1. Zn2GeP2Br2 (C2): HSE06@PBE theoretical smallest direct gap 1.242 eV
2. CoPd (R-3m, No. 166), ε_[0001] = +0.75%, uniaxial: PBEsol density of states within about 0.2 eV of the Fermi level 1.163 states/eV per atom, mean Fermi velocity 3.406 10⁵ m/s, spin polarisation near the Fermi level -74.23 %, largest spin moment on one atom 1.968 μB; vs lab value: unstrained CoPd (phase not stated): ordered moment 1.97 μB (for Co, neutron diffraction)
3. thortveitite-type In2Si2O7, (100) in-plane biaxial strain of +2.25%: PBE longest distance from In to its first shell of neighbours 2.286 Å, strain normal to the (100) plane -1.938 %
4. WMoS2Te2 (P3m1, No. 156), ε_[1-100] = -0.8%, uniaxial: rev-vdW-DF2 volume 21.4 Å³/atom
5. BaGeCl4 (P4/nmm, No. 129): LDA (remark: doubtful: it includes the strain energy of another functional's geometry) energy of formation -1.84 eV/atom
6. V3P2Se3 (P-62m, No. 189): PBEsol density of states within about 0.2 eV of the Fermi level 0.811 states/eV per atom, spin polarisation near the Fermi level 17.32 %, largest spin moment on one atom 0.628 μB
7. zinc blende CuCl: LDA mean electron mass 0.16 m_e; vs lab value: electron mass 0.415 m_e (γ)
8. NiO, 2D form, biaxial strain ε∥ = +2%: HSE06 (remark: doubtful: the run may have ended in a false, metastable or unconverged electronic or spin state) largest spin moment on one atom 1.250 μB
9. BaHfO2S (P4/mmm, No. 123): SevenNet-0 (machine-learned potential) bulk modulus 139 GPa
10. Cu3Au-type HfRh3: PBEsol volume 14.7 Å³/atom; vs lab value: volume 14.96 Å³/atom (diffraction)
11. ZrNbCN (P4/mmm, No. 123): PBE volume 11.7 Å³/atom
12. monoclinic ZrO2 (P21/c): HSE06@PBE theoretical band gap 5.57 eV; vs lab value: band gap 5.5 eV
13. Pd3VCrBi4 (P63/mmc): PBE net moment 0.00 μB/atom
14. In4AlP2Sb3 (Cm, No. 8), at the lattice parameters of In4AlAs2Sb3: PBEsol theoretical band gap 0.00 eV
15. Cd8S4Se3Te (P3m1, No. 156): r²SCAN volume 27.9 Å³/atom
16. Zr2TaNbN4 (Pmm2, No. 25): PBEsol volume 11.0 Å³/atom
17. TiSi2NbC4 (P3m1, No. 156), (0001) in-plane biaxial strain of -0.8%: RPBE density of states within about 0.2 eV of the Fermi level 0.320 states/eV per atom
18. NbTi3Si4 (Pmmm), +1.5% biaxial strain in the (001) plane: PBE density of states within about 0.2 eV of the Fermi level 0.614 states/eV per atom
19. LaBiFe2O6 (P4/mmm): PBEsol volume 11.0 Å³/atom
20. sulvanite Cu3NbTe4 (P-43m): LDA theoretical smallest direct gap 1.380 eV
21. RbKAs2F12 (P-1, No. 2), (001) in-plane biaxial strain of +1.6%: PBEsol lattice constant a 5.080 Å, lattice constant b 5.083 Å, lattice constant c 9.939 Å, density 3.364 g/cm³, mean distance to the nearest neighbour 1.905 Å, shortest distance from As to its first shell of neighbours 1.752 Å
22. Cs2NaAuCl6 (I4/mmm, No. 139), (110) in-plane biaxial strain of +1.2%: PBE mean electron mass 1.92 m_e
23. SrCoOS (Pmmm, No. 47): PBE energy of formation -1.19 eV/atom
24. LaBiScAlO6 (P4/n, No. 85): PBE (remark: doubtful: it includes the strain energy of another functional's geometry) energy of formation -2.82 eV/atom